At the r²SCAN level, cubic FePtPd2 (Fm-3m, cubic) (at 2 GPa) shows a density of states within about 0.2 eV of the Fermi level of 0.679 states/eV per atom, a mean Fermi velocity of 3.378 10⁵ m/s, a spin polarisation near the Fermi level of -36.11 % and a largest spin moment on one atom of 3.488 μB.
At the BLYP level, tetragonal HfTa3NbC5 (I4mm, tetragonal) shows a density of states within about 0.2 eV of the Fermi level of 0.312 states/eV per atom.
At the GGA-PBEsol level, Hf2AuCuSi4 (P-4m2) shows a density of states within about 0.2 eV of the Fermi level of 0.401 states/eV per atom.
At the GGA-PBEsol level, orthorhombic Fe3Co4Pt (Cmmm, orthorhombic) shows a density of states within about 0.2 eV of the Fermi level of 0.642 states/eV per atom, a spin polarisation near the Fermi level of -44.80 % and a largest spin moment on one atom of 2.745 μB.
According to DFT-LDA, half-Heusler PdMnSb has a density of states within about 0.2 eV of the Fermi level of 0.234 states/eV per atom, a mean Fermi velocity of 8.629 10⁵ m/s, a spin polarisation near the Fermi level of 91.98 % and a largest spin moment on one atom of 3.636 μB. In experiments on PdMnSb (F-43m), the ordered moment is 3.95 μB (for Mn, XMCD sum rules).
At the PBEsol+SOC level, InAlSb2 (Cm) (on the lattice of InGaSb2) shows a density of states within about 0.2 eV of the Fermi level of 0.443 states/eV per atom.
At the LDA (VWN) level, NiAs-type PtSb (P63/mmc) shows a density of states within about 0.2 eV of the Fermi level of 0.480 states/eV per atom.
According to BLYP, cubic Ni3Fe (Fm-3m, cubic) (remark: doubtful) has a density of states within about 0.2 eV of the Fermi level of 0.948 states/eV per atom and a spin polarisation near the Fermi level of -56.43 %.